At the DFT (PBE) level, Ge3C in R3m (remark: doubtful: it includes the strain energy of another functional's geometry) shows a ΔHf of 0.58 eV/atom. At the PET-OMAD-S (machine-learned potential) level, a 2D form of monoclinic NbMoS₄ in Cm (1L nanosheet) (remark: doubtful: it includes the strain energy of another functional's geometry) shows a ΔHf of -1.05 eV/atom. According to PBE+D3, monoclinic Mg₄I₅Br₃ in Cm (remark: doubtful: it includes the strain energy of another functional's geometry) has a ΔHf of -1.47 eV/atom. According to PET-OMAD-S (machine-learned potential), monoclinic Pd₂Se₂TeS in P2₁ has a ΔHf of -0.27 eV/atom. According to r2SCAN meta-GGA, hexagonal WSn₂ in P6₂22 has a ΔHf of 0.57 eV/atom. At the DFT-LDA level, B2 rhodium aluminide (remark: doubtful: it includes the strain energy of another functional's geometry) shows a ΔHf of -1.09 eV/atom. Experimentally, RhAl (Pm-3m) has a formation enthalpy of -212.7 kJ/mol, or -1.102 eV/atom (powder, direct synthesis calorimetry). According to MACE-MPA-0 (machine-learned potential), MoN in P63/mmc has a ΔHf of -0.40 eV/atom. Measurements on MoN (phase not stated) find a formation enthalpy of -70 kJ/mol. According to r2SCAN meta-GGA, monoclinic Sc₆AlInN₈ in Cm (remark: doubtful: it includes the strain energy of another functional's geometry) has a ΔHf of -1.77 eV/atom. According to MACE-MPA-0 (machine-learned potential), orthorhombic Th₂Al₅Pt in Amm2 has a ΔHf of -0.60 eV/atom. According to DFT (PBEsol), cubic Zn₃CdO₄ in P-43m has a ΔHf of -1.34 eV/atom. According to PET-OMat-S (machine-learned potential), cubic Ni₃RuSi₈ in Pm-3m has a ΔHf of -0.37 eV/atom. At the vdW-DF2 level, C40 TaSi2 in P6422 (remark: doubtful: it includes the strain energy of another functional's geometry) shows a ΔHf of -0.03 eV/atom. Measurements on it find a formation enthalpy of -119.3 kJ/mol (298 K).